DFT results

Q: What does LDA give for Cr2AuSe4 in #227 (UUDD spin arrangement)?
A: The largest local magnetic moment (spin contribution) is 2.478 μB and the total energy with respect to the solution started from parallel spins is 99.52 meV per Cr atom.

Q: What does optPBE-vdW give for C6H16CoN10O8 in P-1 (+2.4% biaxial strain in the (001) plane)?
A: The largest local magnetic moment (spin contribution) is 2.641 μB.

Q: What does PBEsol give for hexagonal rubidium hexafluoromanganate(IV) (FM ordering)?
A: The largest local magnetic moment (spin contribution) is 2.377 μB.

Task: estimate the PBEsol+U result for Sr2CrSbO6 in C2/m (spins parallel).
Answer: largest local magnetic moment (spin contribution) 2.633 μB
In the lab, Sr2CrSbO6 (P-1) shows an ordered moment of 2.368 μB (for Cr, 2 K, neutron powder diffraction).

Task: estimate the SOGGA result for NaNiTl2F6 in #139 (in the NaPdTl2F6 lattice).
Answer: largest local magnetic moment (spin contribution) 0.765 μB

Task: estimate the PBEsol result for CrI3 in Pm-3m (remark: doubtful).
Answer: largest local magnetic moment (spin contribution) 4.434 μB
In the lab, CrI3 (R-3) shows an ordered moment of 3 μB (for Cr, 4 K, neutron powder diffraction).

Q: What does PBEsol+U+SOC give for gamma-nickel orthosilicate (-1.5% strain applied along the [111] axis)?
A: The largest local magnetic moment (spin contribution) is 1.781 μB and the magnitude of the largest atomic orbital magnetic moment is 0.195 μB.
Measurements on Ni2SiO4 (Pnma) find an ordered moment of 2.08 μB (for Ni, the larger of two sites' moments, at 2 K, by neutron diffraction, on a powder).

Task: estimate the r2SCAN result for Cd2NiO3 in #164 (UUDD spin arrangement).
Answer: largest local magnetic moment (spin contribution) 1.663 μB and magnetic energy difference E − E(FM start) 4.788 meV per Ni atom

Task: estimate the r2SCAN+D3(BJ) result for Zr2VS4Se2 in #156.
Answer: largest local magnetic moment (spin contribution) 1.213 μB

Task: estimate the LDA+U result for Cr2Se2ClI in Pmm2 (+3% biaxial strain in the (001) plane).
Answer: largest local magnetic moment (spin contribution) 3.152 μB

Task: estimate the TASK result for Li2InNiF8 in #65.
Answer: largest local magnetic moment (spin contribution) 2.211 μB

Task: estimate the vdW-DF-cx result for Sr2NiWO6 in I4/m.
Answer: largest local magnetic moment (spin contribution) 1.563 μB
In experiments on it, the ordered moment is 1.9 μB (for Ni, give or take 0.2, at 1.5 K, by neutron diffraction, on a powder).

Task: estimate the rSCAN result for EuRhGe3 in I4mm.
Answer: largest local magnetic moment (spin contribution) 6.432 μB

Task: estimate the r2SCAN result for NaGdRuH6 in #216.
Answer: largest local magnetic moment (spin contribution) 6.793 μB

Task: estimate the HSEsol result for CaCr2O5 in #11 (remark: not the ground state).
Answer: largest local magnetic moment (spin contribution) 1.688 μB

Task: estimate the HSE06 result for WMn3Te8 in #166.
Answer: largest local magnetic moment (spin contribution) 3.931 μB